[r2SCAN meta-GGA] Ti14OsSb [Pm-3m]: volume = 17.3 Å³/atom
[r2SCAN meta-GGA] potassium magnesium fluoride (K2MgF4) [Fd-3m, #227]: volume = 17.2 Å³/atom
[r2SCAN+U] MnAs2O6 [P-31m, #162]: volume = 10.5 Å³/atom
[PBE0] calcium gold chloride (CaAuCl3) [P2/m, #10]: volume = 31.3 Å³/atom
[r2SCAN meta-GGA] tantalum nickel hydride (TaNiH3) [Cmcm, #63]: volume = 7.0 Å³/atom
[r2SCAN meta-GGA] K2GaPb6 [P-3m1]: volume = 32.5 Å³/atom
[r2SCAN+D4] AgHgSI [Pmma, #51]: volume = 29.2 Å³/atom [measured: volume = 29.06 Å³/atom (diffraction)]
[HSE06 hybrid DFT] cesium lead fluoride (Cs2PbF6) [P-3m1, #164]: volume = 20.8 Å³/atom
[HSE06 hybrid DFT] indium monotelluride (InTe) [P63/mmc, #194]: volume = 38.6 Å³/atom [measured: InTe (Fm-3m): volume = 29.22 Å³/atom (diffraction)]
[GGA-PBEsol] iridium gallium germanide (Ir2GaGe) [Fm-3m, #225]: volume = 14.1 Å³/atom
[HSE06 hybrid DFT] K2GeAs2O6 [R-3m, #166]: volume = 14.2 Å³/atom
[r2SCAN+D4] Ge2TeI2 [P-3m1]: volume = 32.3 Å³/atom
[r2SCAN meta-GGA] NaTl8 [P6/mmm]: volume = 29.8 Å³/atom
[r2SCAN meta-GGA] intermetallic Ba2Y5Mg6 [P4/mmm, #123]: volume = 31.8 Å³/atom
[r2SCAN+rVV10] Ca2ReO5(CN) [P1, #1]: volume = 16.0 Å³/atom
[r2SCAN+D4] ordered GaSe0.75S0.25 [P3m1, #156]: volume = 23.9 Å³/atom
[r2SCAN meta-GGA] thorium zirconium boride (ThZr2B6) [P6/mmm, #191]: volume = 11.3 Å³/atom
[GGA-PBEsol] LiBeSi [P4/nmm]: volume = 13.2 Å³/atom
[r2SCAN meta-GGA] WO3 [P31m]: volume = 15.1 Å³/atom [measured: WO3 (P21/c): volume = 13.24 Å³/atom (diffraction)]
[r2SCAN meta-GGA] calcium magnesium lead germanide (CaMg4PbGe2) [P4/mmm, #123]: volume = 23.9 Å³/atom
[rev-vdW-DF2] Sr2Sb [I4/mmm]: volume = 36.7 Å³/atom [measured: volume = 36.29 Å³/atom (diffraction)]
[r2SCAN meta-GGA] lanthanum cobalt silicide (LaCoSi3) [I4mm, #107]: volume = 16.7 Å³/atom
[GGA-PBEsol] CaMgSi [Pnma]: volume = 22.3 Å³/atom [measured: volume = 22.93 Å³/atom (296 K, diffraction)]
[GGA-PBE] intermetallic HfTa2Mo2Re [P4/mmm, #123]: volume = 17.1 Å³/atom